HSE06 predicts that Li2TiTeO6 [Pnn2] has a calculated band gap of 4.23 eV. In experiments on it, the band gap is 3.67 eV.
r2SCAN+rVV10 predicts that H2O [Pca21] has a calculated band gap of 6.20 eV. As measured, H2O (ice, P63/mmc) has an optical gap of 7.4 eV (ultraviolet absorption edge).
HSE06 with spin-orbit coupling predicts that enargite-type copper selenophosphate has a calculated band gap of 1.02 eV. When it is measured, the band gap is 1.35 eV (optical band gap).
HSE06 gives Li3ScF6 [P321] a calculated band gap of 9.25 eV.
PBEsol predicts that LuCoNi3P2 [Pmn21] has a calculated band gap of 0.00 eV.
r2SCAN+rVV10 gives TlBSe3 [Cc] a calculated band gap of 1.03 eV.
r2SCAN+rVV10 predicts that sodium orthotantalate [C2/c] has a calculated band gap of 5.26 eV.
HSE06 predicts that Rb2TlBiF6 [R3] has a calculated band gap of 5.03 eV.
HSE06 gives hexagonal GST-147 a calculated band gap of 0.55 eV. Experiment gives GeSb4Te7 (amorphous) an optical gap of 0.5 eV (film, optical transmission).
HSE06 predicts that TlCa2BiTe4 [Cmmm] has a calculated band gap of 1.03 eV.
HSE06 gives GeH2·NH3·H2O [P21] a calculated band gap of 3.79 eV.
GW (G0W0 from r2SCAN) gives KNaH2 [R-3m] (start: r²SCAN) a calculated band gap of 6.21 eV.
r2SCAN+rVV10 gives Na2SrSbH [Pmma] a calculated band gap of 0.66 eV.
HSE06 gives Tl6TeS2 [P31m] a calculated band gap of 1.25 eV.
HSE06 gives Sb3S4Cl [P21] a calculated band gap of 1.79 eV.
vdW-DF3-opt2 predicts that BaNbTe3 [P63/mmc] has a calculated band gap of 0.00 eV.